First-principles data

Task: estimate the PET-MAD-S 1.6 (machine-learned potential) result for La2Pt4InSi3 (P-4m2) (remark: without LO-TO splitting).
Answer: highest Γ-point phonon frequency 328 cm⁻¹

Task: estimate the GGA-PBEsol result for Gd3S2F4 (I4/mmm).
Answer: average DOS within approximately ±0.2 eV of the Fermi level 2.530 states/eV per atom, spin polarisation near the Fermi level -97.81 % and maximum site-projected spin moment 6.760 μB

Task: estimate the PET-MAD-S 1.6 (machine-learned potential) result for triclinic Al5 As1 Ga1 N5 (P1, No. 1) (-1.2% biaxial strain in the (001) plane).
Answer: strain energy per atom 3.556 meV atom⁻¹ and average in-plane stress (tensile positive) -3.891 GPa

Q: What does r²SCAN give for PdCo2RhO6 (R3) (R3 order with 25% unlike pairs)?
A: The net magnetic moment μ is 0.10 μ_B/atom.

Task: estimate the r²SCAN result for orthorhombic Hf1 In3 Ti12 (Imm2, No. 44) (at 1.5 GPa).
Answer: unit-cell parameter a 5.931 Å, cell length b 9.515 Å, c lattice constant 10.19 Å, ρ 6.337 g cm⁻³, average nearest-neighbor distance 2.902 Å and minimum distance from Hf to its nearest neighbors 2.923 Å

Q: What does HSE give for hexagonal Co1 Ge2 Pd1 Pt2 (P-6m2, No. 187)?
A: The theoretical band-gap energy is 0.00 eV.

Q: What does r²SCAN give for rhombohedral Ag1 Al2 Au4 Cu1 (R-3m, No. 166) (+2.25% shear strain between [11-20] and [1-100])?
A: The average nearest-neighbor distance is 2.662 Å, the minimum distance from Cu to its nearest neighbors is 2.618 Å and the first-shell Cu bond distance (max.) is 2.728 Å.

Q: What does GW (G₀W₀@r2SCAN) give for BaSi2 (P4332) (-1.2% biaxial strain in the (001) plane) (remark: doubtful)?
A: The theoretical minimum direct band gap is 0.334 eV.
When BaSi2 (Pnma) is measured, the smallest direct gap is 1.39 eV (film, 500 nm, 295 K, direct absorption edge from photocurrent spectrum).

Task: estimate the HSE result for tetragonal In1 Pu2 Rh2 (P4/mbm, No. 127) (+2.4% uniaxial strain along [100]).
Answer: net magnetic moment μ 2.03 μ_B/atom

Q: What does HSE give for tetragonal ordered CdSe0.5Te0.5 (P-4m2, No. 115) (+2% uniaxial strain along [100])?
A: The theoretical band-gap energy is 1.01 eV.

Q: What does MS-B86bl give for gray As (R-3m) (+4.5% uniaxial strain along [11-20], other dimensions held) (remark: doubtful: the k-mesh, or the interpolation on it, may be too coarse)?
A: The average DOS within approximately ±0.2 eV of the Fermi level is 0.099 states/eV per atom.

Q: What does r²SCAN give for orthorhombic Co1 Ni1 Ru2 Si4 (Cmmm, No. 65) (+1% biaxial strain in the (010) plane)?
A: The first-shell Ni bond distance (max.) is 2.482 Å and the out-of-plane strain ε⊥ for the (010) orientation is -1.336 %.

Task: estimate the PBEsol+SOC result for Fe2Ru9Cu (P4/mmm).
Answer: net magnetic moment μ 0.07 μ_B/atom

Q: What does r²SCAN give for a sheet of Zr4Se3Te5?
A: The unit-cell parameter a is 3.946 Å, the cell length b is 13.66 Å, the average nearest-neighbor distance is 2.783 Å and the separation of the outermost nuclei along the surface normal is 3.677 Å.

Task: estimate the optB88-vdW result for rock-salt HgSe (Fm-3m).
Answer: volume per atom 24.3 Å³ per atom
Measurements on HgSe (F-43m) find a volume of 27.98 Å³/atom (diffraction).

Task: estimate the r²SCAN result for tetragonal Cs1 P1 Sr1 (P4/nmm, No. 129).
Answer: C13 14.06 GPa, C33 35.34 GPa, C44 4.37 GPa, polycrystalline Poisson's ratio ν (Hill average) 0.309, longitudinal wave velocity of the polycrystalline aggregate 3.037 km/s and aggregate shear-wave velocity VS 1.597 km/s

Q: What does SevenNet-0+D3(BJ) (machine-learned potential) give for triclinic I2 S2 Zr1 (P-1, No. 2)?
A: The bulk modulus is 22 GPa.

Q: What does LAK give for tetragonal Ba1 N2 Si1 (I-42d, No. 122)?
A: The volume per atom is 14.7 Å³ per atom.
In the lab, Ba1 N2 Si1 (Cmce) shows a volume of 15.09 Å³/atom (150 K, diffraction).

Task: estimate the r²SCAN result for hexagonal C1 Cd1 F1 K1 O3 (P-6m2, No. 187) (at 1.5 GPa).
Answer: me* 0.44 mₑ

Task: estimate the PBEsol+SOC result for MoPt3 (Pm-3m) (+0.75% biaxial strain in the (001) plane).
Answer: net magnetic moment μ 0.39 μ_B/atom

Q: What does r²SCAN give for cubic Fe1 Ta1 (Pm-3m, No. 221) (spins up-up-down-down)?
A: The average DOS within approximately ±0.4 eV of the Fermi level is 0.839 states/eV per atom and the maximum site-projected spin moment is 1.561 μB.

Q: What does GGA-PBEsol give for rhombohedral Ag1 Al1 F6 (R-3, No. 148) (remark: doubtful: a missing or small moment may come from starting with too little spin, or none)?
A: The E_form is -2.13 eV per atom.

Task: estimate the WC result for hexagonal Ge1 Mn1 Ni1 (P63/mmc, No. 194) (spins 90° spiral) (remark: doubtful).
Answer: energy relative to the solution from a ferromagnetic initial guess 22.95 meV per Mn atom

Q: What does LDA give for monoclinic Ge3 Mg2 S6 Zn1 (P2/m, No. 10) (at 9 GPa)?
A: The average DOS within approximately ±0.4 eV of the Fermi level is 0.068 states/eV per atom.